Simulation summary

| crystal | space group | theory | remark | result | measured |
|---|---|---|---|---|---|
| Sr2Pd3InAs4 (strontium palladium indium arsenide) | P-4m2, no. 115 | r2SCAN | - | (ρλ)_max (worst transport axis) 35.7 ×10⁻¹⁶ Ω m² | - |
| Ca2La3 intermetallic | R-3m, no. 166 | r2SCAN | - | R(450 nm) 65 %; R(550 nm) 65 %; R(633 nm) 67 %; R(650 nm) 67 % | - |
| Nb6Ni16Si7 G phase | - | r2SCAN | - | Bader volume averaged over Nb sites 14.1 Å³; Bader volume averaged over Ni sites 11.6 Å³; Bader volume averaged over Si sites 11.1 Å³ | - |
| Pd12GeBi3 | P4/mmm, no. 123 | r2SCAN | - | imaginary dielectric function ε2 (interband only) at 3 eV 12; imaginary dielectric function ε2 (interband only) at 5 eV 7.4 | - |
| CsNbWO6 (cesium niobium tungsten oxide) | Imma, no. 74 | HSE06 | - | theoretical band gap Eg 4.08 eV | CsNbWO6 (alloy, Fd-3m): band gap 3.5 eV (diffuse reflectance) |
| ordered VSe1.5S0.5 | P-6m2, no. 187 | r2SCAN+rVV10 | metallic, and in good metals electrons carry most of the heat | B/G 1.77; longitudinal sound velocity 3.88 km/s; shear-wave speed cs 2.20 km/s; Debye velocity 2.45 km/s; ΘD 269 K; minimum lattice thermal conductivity 0.63 W/mK | - |
| RbBiMgSe3 (rubidium bismuth magnesium selenide) | P2_1/m, no. 11 | r2SCAN+rVV10 | - | Bader volume averaged over Rb sites 28.8 Å³; Bader volume averaged over Bi sites 24.3 Å³; Bader volume averaged over Mg sites 6.5 Å³; Bader volume averaged over Se sites 41.0 Å³ | - |
| In5Ga2Sn4 intermetallic | C2/m, no. 12 | r2SCAN | - | imaginary dielectric function ε2 (interband only) at 0.5 eV 215; imaginary dielectric function ε2 (interband only) at 0.75 eV 123; imaginary dielectric function ε2 (interband only) at 1 eV 85; imaginary dielectric function ε2 (interband only) at 1.25 eV 57; imaginary dielectric function ε2 (interband only) at 1.5 eV 42; imaginary dielectric function ε2 (interband only) at 2 eV 23 | - |
| pseudobrookite-type Ga2TiO5 | - | r2SCAN | - | non-SOC r2SCAN band gap 3.39 eV | - |
| Zn2In2S5 | R3m | HSE06 | - | theoretical band gap Eg 0.86 eV | band gap 2.7 eV (IIIa, 300 K, direct, E perpendicular to c, absorption) |
| Fe2Rh3Ir3 | Pmmm | r2SCAN | - | single-crystal elastic constant C11 409 GPa; single-crystal elastic constant C12 208 GPa; single-crystal elastic constant C13 211 GPa; single-crystal elastic constant C22 418 GPa; single-crystal elastic constant C23 210 GPa; single-crystal elastic constant C33 393 GPa | - |
| FeTi3(PO4)6 | R3, no. 146 | r2SCAN+U | - | single-crystal elastic constant C11 114 GPa; single-crystal elastic constant C12 19.1 GPa; single-crystal elastic constant C13 28.4 GPa; single-crystal elastic constant C33 58.3 GPa; single-crystal elastic constant C44 52.6 GPa; single-crystal elastic constant C14 -9.5 GPa | - |
| MnSnF6 (manganese tin fluoride) | R-3, no. 148 | HSE06 | - | max. abs. magnetic moment per Mn atom (within atomic spheres) 4.29 μ_B | - |
| TiMnCoGa intermetallic | F-43m, no. 216 | r2SCAN | - | single-crystal elastic constant C11 154 GPa; single-crystal elastic constant C12 119 GPa; single-crystal elastic constant C44 98.7 GPa | - |
| Ti4AuGaN2 | P-6m2 | r2SCAN | - | theoretical band gap with SOC 0.00 eV | - |
| Mg2OS | Pmmn | r2SCAN | - | electron density-of-states effective mass 0.61 m0; effective DOS Nc (T = 300 K) 1.2e+19 per cm³; ΔE to next CB 0.15 eV; hole mass 0.80 m0; m*_DOS,h 3.5 m0; effective density of states for holes at T = 300 K 1.6e+20 per cm³ | - |